Sn2PbO4 (space group P42/mbc) / DFT-PBE (remark: doubtful: it includes the strain energy of another functional's geometry) / heat of formation -1.00 eV atom⁻¹
trigonal In3P2Sb (space group P3m1, no. 156) / DFT-PBEsol / cell volume per atom 28.3 Å³/atom
(1 1 1)-oriented fluorite CdF2 surface, 6.2 Å thick layer / revTPSS / electron affinity χ 4.69 eV; vs experimental value: CdF2 (fluorite, Fm-3m): electron affinity = 4 eV (single crystal, photoemission yield)
triclinic Ge2Si3 (space group P-1, no. 2), As atom occupying a Ge lattice site (next to 2 Ge and 2 Si), on 1 of 16 sublattice sites / DFT-PBE / substitution energy E_sub 0.47 eV
trigonal Al6Cd2InSb3Sr3 (space group P31m, no. 157) / PET-OMAD-S (machine-learned potential) / cell volume per atom 27.1 Å³/atom
(11-20)-oriented trigonal AlAsB2P2 surface (space group P3m1, no. 156), 5.2 Å thick layer / DFT-PBE / surface formation energy 0.98 J/m2
HfGeZrTiO8 (space group C2), neutral Cu interstitial, 24-atom cell / DFT-r2SCAN / maximum displacement of a host atom from its unrelaxed position 0.371 Å
hexagonal sodium gold selenide (NaAuSe) (space group P63/mmc, no. 194), (11-20) face, 8.8 Å thick layer / DFT-PBEsol / mean NN distance 2.595 Å / extent of the slab's atomic coordinates along the surface normal 7.237 Å / closest atom–atom distance 2.426 Å
Al2AsI (space group Cm) / PET-OMat-S (machine-learned potential) (remark: doubtful: it includes the strain energy of another functional's geometry) / heat of formation -0.22 eV atom⁻¹
trigonal GaAlBi2 intermetallic (space group P3m1, no. 156), (11-20) face, 6.7 Å thick layer / RPBE / electron affinity χ 4.21 eV
orthorhombic zirconium ruthenium phosphide (ZrRuP) (space group Pnma, no. 62), As atom occupying a P lattice site, doped with 12.5% arsenic / DFT-PBE / D(E) averaged from about 0.4 eV below to about 0.4 eV above EF 0.554 states/eV per atom
Hf3C2N (space group Immm), (010) surface, 4.6 Å film / DFT-PBEsol / electron work function 2.86 eV
W3Mo2 (space group Fmmm) / PET-MAD-S 1.6 (machine-learned potential) / cell volume per atom 15.9 Å³/atom
TiRuGe (space group P4/nmm), (001) surface, 12.1 Å film / DFT-PBEsol / surface formation energy 1.04 J/m2
monoclinic tantalum niobium phosphide (TaNbP2) (space group Cm, no. 8), Ge atom occupying a P lattice site (site 1 of 6), doped with 8.33% germanium / DFT-PBEsol / lattice constant a 15.09 Å / unit cell dimension b 3.317 Å / c 10.03 Å / mean dopant–neighbour distance over the 6 closest atoms 2.579 Å / change in cell volume per atom 0.885 %
La2In9Ga3 (space group Cm) / PET-OMat-S (machine-learned potential) / cell volume per atom 26.2 Å³/atom
cubic aluminum indium nitride (AlIn3N4) (space group P-43m, no. 215) / DFT-PBEsol / cell volume per atom 14.1 Å³/atom
cubic Ni2MnIn intermetallic (space group Fm-3m, no. 225), (1 1 0) face, 6.4 Å thick layer / PW91 (remark: doubtful: it includes the strain energy of another functional's geometry) / surface formation energy 1.31 J/m2
WMoS4 (space group P-6m2) / DFT-PBE / calculated widest band gap in the vicinity of the Fermi level 0.808 eV / calculated energy gap between occupied and unoccupied states 0.808 eV; vs experimental value: WMoS4 (alloy, P63/mmc): band gap = 1.4 eV (photoluminescence at ambient conditions)
Ga8P6AsSb (space group Cm) / DFT-PBE / harmonic average of the effective mass of holes over crystal directions 0.166 m_0
orthorhombic scandium cobalt silicide (ScCoSi) (space group Pnma, no. 62), (0 1 0) face, 4.0 Å thick layer / DFT-PBE / D(E) averaged from about 0.2 eV below to about 0.2 eV above EF 0.897 states/eV per atom
AlSb (space group F-43m) / DFT (LDA) / lattice constant a 6.106 Å / density 4.340 g/cm^3 / mean NN distance 2.644 Å / closest atom–atom distance 2.644 Å; vs experimental value: a = 6.14 Å (zincblende, 298 K), density = 4.26 g/cm³ (300 K)
YAlO3 (space group R32) / HSE06@PBE / calculated widest band gap in the vicinity of the Fermi level 5.902 eV / calculated energy gap between occupied and unoccupied states 5.902 eV
rhombohedral NiAl intermetallic (space group R-3m, no. 166), Co atom occupying a Ni lattice site, on 1 of 16 sublattice sites / DFT-r2SCAN / D(E) averaged from about 0.4 eV below to about 0.4 eV above EF 0.511 states/eV per atom